Calculations on ScPb₂BiO₆ (Amm2) with SevenNet-l3i5 (machine-learned potential) yield an atomic volume of 15.4 Å³ per atom.
Calculations on WTa₃Se₄Te₄ (P3m1) with rVV10 yield an atomic volume of 25.2 Å³ per atom.
Calculations on ordered Ge₀.₇Si₀.₃ (R3m) (uniaxial strain ε = -1% along [11-20]) with Tersoff (force field) yield an energy relative to the unstrained structure of 0.980 meV/atom and a uniaxial stress (tension positive) of -1.434 GPa.
Calculations on Tl₂MgZnH₆ (Fm-3m) with PBE yield a hole effective mass mh* harmonically averaged over directions of 0.666 mₑ.
Calculations on Al₆PAs₅ (Cm) with PBEsol yield a computed direct band gap of 1.695 eV.
Calculations on Ga₄TeSe₂S (P3m1) with SevenNet-l3i5+D3(BJ) (machine-learned potential) yield an E_f of -0.50 eV/atom.
Calculations on CoAl₃ (P4/mmm) (uniaxial strain ε = +2.4% along [100]) with RPBE yield a density of electronic states g(E) within roughly 0.2 eV on either side of the Fermi level of 0.499 states/eV per atom, a mean Fermi speed of 5.391 10⁵ m/s, an energy relative to the unstrained structure of 4.454 meV/atom and a uniaxial stress (tension positive) of 3.680 GPa.
With SevenNet-0 (machine-learned potential), we obtain for SrTiO3 (Pm-3m) (on the lattice of SrFeO3) a modulus of rigidity (Hill average) of 104.0 GPa, a VRH-averaged elastic modulus E of 262.7 GPa, a C11 of 332.2 GPa, a C12 of 111.2 GPa, a C44 of 99.87 GPa and a ν (Hill average) of 0.263. When unstrained SrTiO3 (Pm-3m) is measured, the shear modulus is 116.8 GPa and the Young's modulus is 285 GPa. When unstrained SrTiO3 (cubic, Pm-3m) is measured, the C11 is 318.1 GPa (single crystal), the C12 is 102 GPa (single crystal, 298 K) and the C44 is 121.5 GPa (single crystal, 298 K, adiabatic). When unstrained SrTiO3 (perovskite, cubic, Pm-3m) is measured, the Poisson's ratio is 0.226 (298 K, Hill average of single-crystal constants, ultrasonic pulse).